formula	space group	system	method	remark	highest-frequency Γ mode without LO–TO splitting [cm^-1]	measured
TaNi2B4	Immm, No. 71	-	GGA-PBEsol	without LO-TO splitting	845	-
Cd3Cu	Pmm2, No. 25	-	HSE	without LO-TO splitting	161	-
Mo3In	P4/mmm	-	HSE12s	without LO-TO splitting	295	-
CdLa3O	Pm-3m, No. 221	under uniaxial strain of -1% in the [110] direction	HSE12s	without LO-TO splitting	344	-
InSbS3	Cmc21	on the lattice of InAsS3	r²SCAN+D3(BJ)	without LO-TO splitting	346	-
Y2LuGaN	P4/mmm, No. 123	-	PET-MAD-S 1.6 (machine-learned potential)	without LO-TO splitting	414	-
Nb4Ni4SiGe3	I4mm, No. 107	under uniaxial strain of +0.75% in the [110] direction	SevenNet-0 (machine-learned potential)	without LO-TO splitting	365	-
BaMgAg2V2O8	P-3, No. 147	under uniaxial strain of +1.5% in the [1-100] direction	HSE	without LO-TO splitting	912	-
Fe2Co3Ge	P-3m1	-	GGA-PBEsol	without LO-TO splitting	268	-
CoZnSi	P21/m, No. 11	cell parameters taken from CoAlSi	MACE-MPA-0 (machine-learned potential)	without LO-TO splitting	407	-
Lu10CuAu	I4/mmm	-	r²SCAN	without LO-TO splitting	118	-
C54 TiGe2	Fddd, No. 70	-	GGA-PBEsol	without LO-TO splitting	313	-
Ta4MoW5	P4/mmm, No. 123	-	r²SCAN	without LO-TO splitting	256	-
TiRu2RhAl2	Cmmm, No. 65	-	HSE	without LO-TO splitting	352	-
PtF2Br2	Cmmm, No. 65	-	HSE06+D3(BJ)	without LO-TO splitting	586	-
Y2SH4	R-3m, No. 166	-	r²SCAN	without LO-TO splitting	1262	-
Hf2TiN2	R3m, No. 160	-	GGA-PBEsol	without LO-TO splitting	564	-
Ba2AuP	Fm-3m, No. 225	-	PET-OMAD-S (machine-learned potential)	without LO-TO splitting	143	-
ZnGa2Se2	R-3m, No. 166	-	GGA-PBEsol	without LO-TO splitting	303	-
SiS2	Pna21	-	r²SCAN+D3(BJ)	without LO-TO splitting	575	SiS2 (bulk chain structure of edge-sharing tetrahedra, Ibam): highest zone-centre phonon 630 cm⁻¹ (Raman)
CdHgSTe	R3m	-2.4% biaxial strain in the (10-10) plane	r²SCAN	without LO-TO splitting	289	-
HgTe	P42/mnm, No. 136	-	GGA-PBEsol	without LO-TO splitting	138	HgTe (zinc blende, F-43m): highest zone-centre phonon 116 cm⁻¹ (film, 1.5 K, resonant Raman scattering)
Ca2Pd3Cu	R-3m, No. 166	-	HSE	without LO-TO splitting	234	-
InZn3GaSe6	R3m, No. 160	-	r²SCAN+D3(BJ)	without LO-TO splitting	268	-
In4AlAs3Sb2	Imm2, No. 44	-	GGA-PBEsol	without LO-TO splitting	320	-
Zr6CdAg	Pm-3, No. 200	-	GGA-PBEsol	without LO-TO splitting	231	-
MgScTiCSn	Pmmm, No. 47	under uniaxial strain of +1.5% in the [010] direction	MACE-MPA-0 (machine-learned potential)	without LO-TO splitting	421	-
LaZr2Ir2	I4/mmm, No. 139	at 2 GPa	r²SCAN	without LO-TO splitting	231	-
Ta5Cu	C2/m, No. 12	-	HSE	without LO-TO splitting	180	-
CsLuS2	P63/mmc, No. 194	-	r²SCAN	without LO-TO splitting	289	-
VPd6In	P4/mmm, No. 123	-	PET-OMat-S (machine-learned potential)	without LO-TO splitting	214	-
WMo2	Fmmm, No. 69	-	r²SCAN	without LO-TO splitting	241	-